Q: What does GGA-PBEsol give for MgZnSe2 (P-4m2)?
A: The calculated energy band gap is 1.74 eV.

Q: What does GGA-PBE give for trigonal K2PtC2 (P-3m1) (+3.6% shear strain between [11-20] and [1-100]) (remark: doubtful)?
A: The static dielectric constant κ is 13.9.

Q: What does r²SCAN give for Pb2ZrSnO6 (P4mm)?
A: The formation energy is -2.19 eV per atom.

Task: estimate the GGA-PBEsol result for tetragonal Si3C (P-4m2) (+3.6% biaxial strain in the (001) plane, other dimensions held) (remark: without LO-TO splitting).
Answer: top zone-centre optical mode 578 1/cm

Q: What does GGA-PBEsol give for monoclinic SnGe5Se6 (Pm) (+0.5% biaxial strain in the (001) plane)?
A: The maximum distance from Se to its first-shell neighbors is 3.079 Å and the (001) out-of-plane strain is -0.052 %.

Task: estimate the GGA-PBE result for Cd2AsF (R3m) (at 2 GPa) (remark: doubtful).
Answer: density of electronic states g(E) within roughly 0.2 eV on either side of the Fermi level 0.034 states/eV per atom

Task: estimate the GFN1-xTB (tight binding) result for Ga5As4Sb (Imm2) (+1.5% biaxial strain in the (010) plane).
Answer: energy difference ΔE with respect to the unstrained lattice 3.739 meV/atom and mean in-plane stress σ∥ (positive = tensile) 1.569 GPa

Task: estimate the PET-OMat-S (machine-learned potential) result for trigonal Cd3SSeTe (P3m1) (remark: without LO-TO splitting).
Answer: top zone-centre optical mode 253 1/cm

Q: What does WC give for B2 CoFe?
A: The net spin moment is 2.22 Bohr magnetons per atom.
As measured, it has a saturation moment per atom of 2.35 μB (CsCl type (B2), atomically ordered).

Task: estimate the GGA-PBEsol result for Al2O3 (Pna21).
Answer: mean atomic volume 9.0 Å³ per atom
Experimentally, it has a volume of 9.03 Å³/atom (diffraction).

Task: estimate the rSCAN result for HfZrAs4 (Pmn21) (+3% biaxial strain in the (100) plane, other dimensions held).
Answer: calculated energy band gap 0.00 eV

Q: What does GGA-PBEsol give for Ruddlesden-Popper strontium orthostannate (I4/mmm) (+2.4% biaxial strain in the (100) plane) (remark: doubtful)?
A: The energy difference ΔE with respect to the unstrained lattice is 13.32 meV/atom.

Q: What does PBE+D3 give for trigonal Mg2ZnO3 (P-3m1) (-3% uniaxial strain along [0001])?
A: The lowest ω_opt(Γ) (< 0 if imaginary) is 147.2 1/cm.

Q: What does HSE06@PBE give for orthorhombic SiCO4 (Cmmm) (at 4 GPa)?
A: The calculated smallest valence-to-conduction band gap at the same k-point is 4.276 eV.

Task: estimate the TPSS result for monoclinic TiPdSi2 (P2_1/m) (+1.2% biaxial strain in the (100) plane).
Answer: density of electronic states g(E) within roughly 0.2 eV on either side of the Fermi level 0.330 states/eV per atom

Q: What does GGA-PBE give for rhombohedral boron subphosphide (R-3m) (at 4.5 GPa)?
A: The mean atomic volume is 8.6 Å³ per atom.

Task: estimate the GGA-PBE result for monoclinic ordered Ga0.75Al0.25N (Cm) (-2% biaxial strain in the (010) plane).
Answer: energy difference ΔE with respect to the unstrained lattice 10.90 meV/atom and mean in-plane stress σ∥ (positive = tensile) -7.542 GPa

Q: What does GGA-PBEsol give for orthorhombic TiGeO4 (Cmmm) (on the lattice of ZrGeO4)?
A: The calculated smallest valence-to-conduction band gap at the same k-point is 0.825 eV.

Task: estimate the r2SCAN+rVV10 result for hexagonal diplatinum silicide (P6_3/mmc) (at 16 GPa).
Answer: density of electronic states g(E) within roughly 0.2 eV on either side of the Fermi level 0.407 states/eV per atom

Task: estimate the GGA-PBE result for CuFeSeTe (R3m) (remark: doubtful: it includes the strain energy of another functional's geometry).
Answer: formation energy 0.16 eV per atom

Q: What does GGA-PBE give for orthorhombic WTiO4 (Cmmm) (-1.2% uniaxial strain along [001])?
A: The mean atomic volume is 11.0 Å³ per atom.

Task: estimate the revTPSS result for monoclinic Ba2TiRuO6 (C2/m) (on the lattice of Ba2PbRuO6).
Answer: net spin moment 0.20 Bohr magnetons per atom

Task: estimate the GGA-PBEsol result for cubic Sn2BiTaO6 (Fm-3m) (remark: without LO-TO splitting).
Answer: top zone-centre optical mode 840 1/cm

Q: What does r²SCAN give for hexagonal YAlN2 (P-6m2) (remark: without LO-TO splitting)?
A: The top zone-centre optical mode is 654 1/cm.